Calculated properties

MACE-MPA-0 (machine-learned potential) gives the (110) tetragonal Ir2PtNiAl4 surface (space group P4mm) (6.2 Å slab) a surface energy σ of 1.59 J m-2.

r2SCAN+D3(BJ) gives the point defect Br_{Se} (site 4 of 4) in orthorhombic ZrSnSe4 (space group Cmc21) (1 of 24 replaced) an a-axis length of 3.791 angstrom, a unit-cell parameter b of 15.30 angstrom, a cell length c of 10.90 angstrom, a mean dopant–nearest-neighbour distance of 2.814 angstrom and a volumetric strain based on volume per atom of -0.625 %.

GGA-PBEsol predicts that tetragonal MgGa2Al2 (space group I4/mmm) has a volume per atom of 18.6 Å³ per atom.

HSE06+D3(BJ) predicts that a freestanding sheet of orthorhombic ScSe5 (space group Cmcm) (number of layers: 1) (remark: doubtful) has a work function φ of 5.75 eV.

r²SCAN predicts that the (101) tetragonal Ti2Co2Cu surface (space group P4/mbm) (10.5 Å slab) has an average distance from each atom to its closest neighbor of 2.366 angstrom, a slab thickness between the outermost nuclei of 9.840 angstrom and a shortest interatomic distance of 2.197 angstrom.

r²SCAN gives tetragonal Zr2InGa2 (space group P4/mbm) an a-axis length of 6.961 angstrom and a cell length c of 3.993 angstrom.

rVV10 predicts that a freestanding sheet of monoclinic ZrSe2I2 (space group C2/m) (2 ML) has an ionization potential (IP) of 5.82 eV.

WC predicts that the (100) monoclinic SrRh2Bi2 surface (space group P21/m) (9.6 Å slab) has a density of states within about 0.2 eV of the Fermi energy of 0.734 states/eV per atom.

r2SCAN+rVV10 gives the (100) tetragonal V4FeGe3 surface (space group I4/mcm) (9.4 Å slab) (remark: doubtful) a total magnetic moment per atom of 0.53 μB/atom.

DSH predicts that rhombohedral Mg2In3GaO8 (space group R-3m) has a calculated widest band gap in the vicinity of the Fermi level of 5.067 eV and a calculated gap between the highest occupied and lowest unoccupied levels of 5.067 eV.

GGA-PBEsol predicts that the (100) monoclinic SrTiO3 surface (space group P21/m) (10.8 Å slab) has an ionization potential (IP) of 5.55 eV. In experiments on SrTiO3 (cubic perovskite, Pm-3m), the ionisation energy is 7.5 eV ((001) face, photoelectron spectroscopy).

GGA-PBEsol gives the neutral point defect Ar_{i} in monoclinic MgZnGa (space group C2/m) (24-atom host supercell, chemical potentials taken from the elemental phases) a ΔEf of 4.06 eV.

GGA-PBEsol predicts that the (110) anatase-type ZrO2 surface (4.2 Å slab) has an ionization potential (IP) of 5.30 eV.

r²SCAN gives the point defect Te_{P} (8-fold site) in orthorhombic Zr3Pd4P4 (space group Immm) (1 of 12 replaced) a substitution energy of 1.31 eV.

BEEF-vdW predicts that Te substituting for Ca in Ca2CuO3 (space group Immm) (1 in 10) (remark: doubtful: it includes the strain energy of another functional's geometry) has a substitution energy of 5.49 eV.

HSE06@PBE predicts that cubic YLuF6 (space group Fm-3m) has a calculated band gap of 9.32 eV.

HSE predicts that the neutral point defect Sn_{V} in tetragonal Ta3V4Sn (space group P4/mmm) (32-atom host supercell, chemical potentials taken from the elemental phases) (remark: doubtful: it includes the strain energy of another functional's geometry) has a ΔEf of 0.68 eV.

r²SCAN gives the neutral point defect Vac_{Na} (site 1 of 2) in orthorhombic Na2NiVF7 (space group Imma) (44-atom host supercell) (remark: not the ground state) a cell spin magnetic moment of 15 μ_B and a largest atomic spin magnetic moment of 1.750 μ_B.

HSE predicts that ScZr2InN (space group P4/mmm) has a density of states within about 0.4 eV of the Fermi energy of 0.514 states/eV per atom.

MACE-MPA-0 (machine-learned potential) predicts that the (11-20) trigonal ScHf3C2S2 surface (space group P3m1) (5.0 Å slab) has a surface energy σ of 1.98 J m-2.

OFR2 gives the neutral point defect O_{i} in orthorhombic Nb2RuPd5 (space group Pbam) (32-atom host supercell, chemical potentials taken from the elemental phases) (remark: doubtful: it includes the strain energy of another functional's geometry) a ΔEf of -0.97 eV.

mBEEF predicts that the (010) orthorhombic Cu2SiS2Se surface (space group Imm2) (16.5 Å slab) has an ionization potential (IP) of 4.84 eV.

SevenNet-0 (machine-learned potential) predicts that the neutral point defect H_{i} in tetragonal Ni8Si (space group I4/mmm) (27-atom cell, Ni-rich growth conditions) has a ΔEf of -0.24 eV.

PBEsol+DMFT gives the neutral point defect Ga_{Mn} in tetragonal MnFeGa2 (space group P4/mmm) (32-atom host supercell) a largest lasting magnetic moment of any d shell in the paramagnetic regime of 3.039 μ_B and an instantaneous d-shell moment (maximum over sites) of 3.300 μ_B.

r²SCAN predicts that a (110)-oriented slab of CrMnAl2 (thickness of about 10 Å, with substitution of the outermost Al by Ga) (remark: doubtful) has a work function φ of 4.48 eV.

r2SCAN+rVV10 predicts that the neutral point defect K_{i} in monoclinic KGaCr2O8 (space group C2/m) (36-atom host supercell) (remark: doubtful: differences from other cells or methods may come from unequal k-meshes, smearings or other settings) has a largest atomic spin magnetic moment of 0.301 μ_B.

HSE predicts that tetragonal K5AuI4 (space group I4/mmm) has a volume per atom of 44.7 Å³ per atom.

GGA-PBEsol gives orthorhombic Cd2Hg4Zn6Te9Se3 (space group Fmm2) a volume per atom of 29.6 Å³ per atom.

TASK predicts that Mn4Ir2Co4CuAuAl4 (space group I-42m) has a density of states within about 0.4 eV of the Fermi energy of 0.323 states/eV per atom, a spin polarization P close to the Fermi level of 10.52 % and a largest atomic spin magnetic moment of 3.821 μ_B.

HSE12 gives the point defect Te_{S} in monoclinic Li2PbSnS2Se2 (space group C2) (1 of 8 replaced) a calculated widest band gap in the vicinity of the Fermi level of 2.579 eV and a calculated gap between the highest occupied and lowest unoccupied levels of 2.579 eV.

HSEsol gives a sheet of CaFAt (space group P4/nmm) (3 layers) a calculated direct band gap of 4.112 eV.

HSE predicts that the (100) tetragonal BaZn2InSn surface (space group P4/nmm) (7.0 Å slab) has a calculated band gap of 0.00 eV.